Calculated properties

Formula	Space group	Case	Method	Remark	Result	experiment
CuBe₂GaS₄	I4̄2m	-	strained cells' levels (r²SCAN, without spin-orbit coupling)	-	holes' deformation potential 0.9 eV	-
NaAuF4	I4/mcm	-	PBE0, of the electrons alone, at long wavelengths	-	birefringence 0.038; refractive index 1.512	-
Ba3SnN	P21/c	-	r²SCANh	-	computed least direct gap 0.66 eV; density 5.35 g/cm³; energy above competing phases 45 meV/atom	-
Ca₂Si₅N₈	Cc	-	DFT-r2SCAN	without LO-TO splitting	top optical phonon 1107 cm⁻¹	-
Cs₂Tb₆N₂Te₇	C2/m	-	r²SCAN+rVV10	-	energy of formation -1.77 eV per atom	-
In₂Se₅	C2/m	(2 0 1̄) surface	r²SCAN+rVV10	-	ionization potential 5.63 eV	-
K4HgP2	R-3m	-	HSE06+D3	-	volume 33.5 Å³ per atom	volume 35.78 Å³/atom (diffraction)
FeB-type HfSi	-	(0 0 1) surface	DFT-r2SCAN	-	work function 3.74 eV	-
FeCo5	Cmmm	(151) surface	DFT-r2SCAN	-	surface energy 2.67 J/m²	-
In₃SnO₆	R3̄	-	isotropic Eliashberg theory in r²SCAN	-	superconducting temperature by isotropic Eliashberg theory in r2SCAN 0.0 K	-
Mg₆GaGe₂	Immm	(0 0 1) surface	r²SCAN+rVV10	-	work function 4.12 eV	-
spinel CdIn₂S₄	-	-	r²SCAN+rVV10	-	shear modulus 24 GPa; Young's modulus 65 GPa	-
Na₂MgSiO₄	Pc	-	DFT-HSE06	-	net moment 0.00 μB per atom	-
Sn₃Te₄	Pm3̄m	-	DFT-HSE06	-	net moment 0.00 μB per atom	-
HfCuSiAs	P4/nmm	(1 1 1) surface	DFT-r2SCAN	-	surface energy 1.52 J/m²	-
Cd₂TeSe	P4̄m2	-	perturbation theory (r²SCAN)	-	electronic permittivity, as AMSET was given it 7.1	-
In₃GaSb₄	P4̄3m	-	HSEsol	-	electronic permittivity 14.16; lowest optical vibration at Γ 43 cm⁻¹; highest vibration at Γ, with the longitudinal shift 212 cm⁻¹	-
ScTiN₂	R3̄m	-	r²SCAN+DMFT at 600 K with no U on the anions, paramagnetic, from the conductivity under 0.5 eV	-	plasma energy of the conductivity under 0.5 eV by DMFT 5.57 eV	-
Nb₂PtTe₆	C2/m	-	r²SCAN+D4	-	volume 27.7 Å³ per atom	-
Hf2Cd	I4/mmm	-	DFT-r2SCAN	-	bulk modulus 94 GPa	-
LaIrGe₃	I4mm	-	r²SCAN, harmonic	-	root-mean-square displacement of Ge along one axis at 298 K by r2SCAN 0.0831 Å	-
Bi₂Ga₂Se₅	P3̄m1	-	r²SCAN+rVV10	-	bulk modulus 40 GPa	-
Mg3Pt2Hg	P4/mmm	-	DFT-r2SCAN	-	energy of formation -0.68 eV per atom	-
NaZnAs	P4/nmm	-	AMSET (on r²SCAN's bands)	-	mobility of electrons in the photodiode 119.3 cm²/(V s); mobility of holes in the photodiode 59.5 cm²/(V s)	-
MgSnAsP	Cc	temperature: 300	DFT-r2SCAN	-	lattice thermal conductivity in its best direction at 300 K by the Boltzmann equation in r2SCAN 15.80 W/(m K); mean lattice thermal conductivity with one isotope of each element at 300 K by the Boltzmann equation in r2SCAN 14.23 W/(m K); share of the heat-carrying phonons' scattering that is by four-phonon collisions at 300 K by the Boltzmann equation in r2SCAN 8.3 %; free path beyond which half of the heat is carried at 300 K by the Boltzmann equation in r2SCAN 217.4 nm; lattice thermal conductivity along a at 300 K by the Boltzmann equation in r2SCAN 13.05 W/(m K); lattice thermal conductivity along b at 300 K by the Boltzmann equation in r2SCAN 12.55 W/(m K)	-
defect chalcopyrite ZnGa₂S₄	I4̄	-	HSE06 with spin-orbit coupling where it matters, over all directions	-	mean electron mass 0.25 electron masses	-
A-site-ordered perovskite YCu₃Cr₄O₁₂	-	-	r²SCAN+U	-	free path beyond which half of the heat is carried at 300 K by the Boltzmann equation in r2SCAN+U 45.0 nm; share of the heat-carrying phonons' scattering that is by four-phonon collisions at 300 K by the Boltzmann equation in r2SCAN+U 6.8 %	-
Ag2CuFeO4	P2/m	-	r²SCAN+U	-	free path beyond which half of the heat is carried at 300 K by the Boltzmann equation in r2SCAN+U 49.1 nm; share of the heat-carrying phonons' scattering that is by four-phonon collisions at 300 K by the Boltzmann equation in r2SCAN+U 17.6 %	-
CuGaCl4	P-42c	-	DFT-HSE06	-	computed least direct gap 3.84 eV; computed band gap with spin-orbit coupling 3.75 eV	-
MgHf3N4	Pm-3m	-	r²SCAN, from the Fermi surface	-	mean plasma frequency 6.71 eV	-
Na₂AuAs	Cmcm	-	AMSET without the carriers' screening of phonons (r²SCAN's bands fitted to HSE06's, with spin-orbit coupling)	-	share of polar phonons in the pure crystal's scattering of holes at 600 K 82 %; ratio of the best axis's peak power factor with holes at 600 K by AMSET to the worst axis's at that doping 17.5; peak power factor with holes at 600 K by AMSET along the best axis 44.2 μW/(cm K²); conductivity with 10¹⁹ holes per cm³ at 600 K by AMSET 31 S/cm; mobility with 10¹⁹ holes per cm³ at 600 K by AMSET 19 cm²/(V s)	-
Na₃PO₄	Pmn2₁	(1 1 0) surface	r²SCAN+rVV10	-	ionization potential 4.72 eV	-